Computed values

crystal  symmetry  theory  remark  result  measured
ZrCrN2  P4/mmm  r2SCAN  without LO-TO splitting  highest-frequency Γ mode without LO–TO splitting 557 cm^-1  -
lutetium phosphate  P6422  PBEsol  -  formation energy from the elements -3.04 eV per atom  LuPO4 (I41/amd): formation enthalpy = -1956 kJ/mol (powder, 298.15 K, oxide-melt solution calorimetry)